W2TiSi2C5 (R3m, #160), neutral titanium on the tungsten site (site 2 of 2), 40-atom supercell, elemental reference states; MS-PBEl (remark: doubtful: it includes the strain energy of another functional's geometry); formation enthalpy -1.86 eV
NaHCN2 (Pbcm, #57), neutral missing nitrogen atom (3-fold site), 40-atom supercell, elemental reference states; r²SCAN+rVV10; formation enthalpy 3.14 eV
MnFe2Al (F-43m, #216); PBEsol+DMFT; largest persistent d-electron local moment in the paramagnet 2.278 Bohr magnetons; maximum equal-time d-shell moment 2.872 Bohr magnetons
brownmillerite Ca2Al2O5; DSH; calculated widest gap in the density of states around E_F 7.056 eV; calculated energy separation between the highest filled and lowest empty states 7.056 eV
Nb8FeS9 (P1, #1), middle pair; r2SCAN; electronic density of states near the Fermi level (within about 0.4 eV) 0.536 states/eV per atom
Ga4BNP4 (010) (Cm, #8), t_film = 7.2 Å; r2SCAN; E_vac − E_CBM 4.03 eV
ZrCoPt2 (I4/mmm); PBEsol; ΔH_f -0.73 eV per atom
Cs2IrCl4Br2 (100) (I4/mmm, #139), t_film = 11.1 Å; r2SCAN; mean nearest-neighbor separation 2.651 Å; slab thickness between the outermost nuclei 10.77 Å; minimum distance between any two atoms 2.331 Å
K2ZrF6 (110) (C2/c, #15), t_film = 11.3 Å; PBEsol; VBM depth below vacuum 7.15 eV
blue gold (AuIn2), strontium on the indium site, 1-in-16 replacement; WC; electronic density of states near the Fermi level (within about 0.4 eV) 0.340 states/eV per atom
SrCa4S5 (100) (C2/m, #12), t_film = 5.8 Å; HSE06; mean nearest-neighbor separation 2.619 Å; slab thickness between the outermost nuclei 4.335 Å; minimum distance between any two atoms 2.573 Å
graphite (C) (P63/mmc), Co substituting for C (site 1 of 2), 3.57% Co; PBEsol+DMFT; largest persistent d-electron local moment in the paramagnet 0.440 Bohr magnetons; maximum equal-time d-shell moment 1.401 Bohr magnetons
chalcopyrite CdGeP2 (I-42d, #122), sodium on the cadmium site, 1-in-10 replacement; MS0; calculated widest gap in the density of states around E_F 1.450 eV; calculated energy separation between the highest filled and lowest empty states 0.000 eV; vs experiment: undoped CdGeP2 (I-42d): band gap = 1.8 eV
AgCuO2 (P21/c), (001) surface, 7.2 Å film; LDA; vacuum work function 5.84 eV
ZrTeSe4 (P2/m, #10), hafnium on the zirconium site, 1-in-4 replacement; LDA; absorption edge at α = 10 μm⁻¹ 1.218 eV; R at 589 nm 47.34 %; refractive index at 589 nm 3.782; k (589 nm) 2.421; refractive index at 193 nm 1.232; k (193 nm) 1.665
PtSTe (Pm, #6); r²SCAN+D3(BJ)+SOC; electronic density of states near the Fermi level (within about 0.4 eV) 0.318 states/eV per atom
Nb2MoRu (P4/mmm, #123), neutral missing ruthenium atom, 32-atom supercell; r²SCAN+SOC; electronic density of states near the Fermi level (within about 0.4 eV) 0.500 states/eV per atom
Cd6SSe2Te3 (C222, #21), antimony on the selenium site, 1-in-4 replacement; PBEsol (remark: doubtful); net magnetic moment of the simulation cell (spin only) 0.182 Bohr magnetons; largest on-site spin moment 0.052 Bohr magnetons
Ba3SrSn2O8 (Cm, #8); LDA; CBM effective mass 0.39 m_e
KNaC2 (Pnma), Cs substituting for K, 1 in 8; r²SCAN+D4; ΔE_sub 0.33 eV
ScPd4As2 (P4_2/mnm, #136); rMS-RPBEl; electronic density of states near the Fermi level (within about 0.4 eV) 0.562 states/eV per atom
Ga3Al2N2As3 (Cm, #8), lead on the aluminum site (next to 2 N), 1-in-8 replacement; PBEsol (remark: doubtful); ΔE_sub 1.96 eV
Pb2SnSSe2 (100) (Imm2, #44), t_film = 4.2 Å; HSE06; VBM depth below vacuum 5.07 eV
PdTa2Te6 (C2/m, #12), neutral missing tantalum atom, 27-atom supercell, elemental reference states; HSE06 (remark: doubtful: it includes the strain energy of another functional's geometry); formation enthalpy 3.69 eV
Sr2Cu2ZnO2S2 (I4/mmm, #139); HSE06; ΔH_f -1.58 eV per atom
Pd14AuBi (P4/mmm, #123), neutral bismuth on the palladium site (site 5 of 5), 32-atom supercell, elemental reference states; HSE06 (remark: doubtful: it includes the strain energy of another functional's geometry); formation enthalpy -1.50 eV
monoclinic wolframite-type CuWO4 (001), t_film = 10.0 Å; PBEsol (remark: not the ground state); surface energy γ 0.87 J m⁻²
FePt2 (001) (I4_1/amd, #141), t_film = 5.7 Å; r2SCAN; vacuum work function 5.23 eV
VPd2Zn (P4/mmm, #123), neutral missing zinc atom, 32-atom supercell; r2SCAN; average displacement of first-nearest-neighbor atoms away from the defect site -0.027 Å; displacement d_max of the most displaced host atom 0.094 Å
TaSn4Se10 (P-3m1, #164), neutral missing tin atom (site 2 of 2), 45-atom supercell; r²SCAN+D3(BJ) (remark: doubtful: the cells may differ in a second way, such as a distortion that only some of them made, so their differences needn't come from the stated change); displacement d_max of the most displaced host atom 1.721 Å
MoPt2Cu (P4/mmm), (110) surface, 3.9 Å film; r2SCAN (remark: doubtful); electronic density of states near the Fermi level (within about 0.2 eV) 1.052 states/eV per atom
InGa2Al5N8 (P3m1, #156), neutral missing aluminum atom (site 5 of 5), 64-atom supercell; SCAN0 (remark: doubtful); calculated widest gap in the density of states around E_F 0.897 eV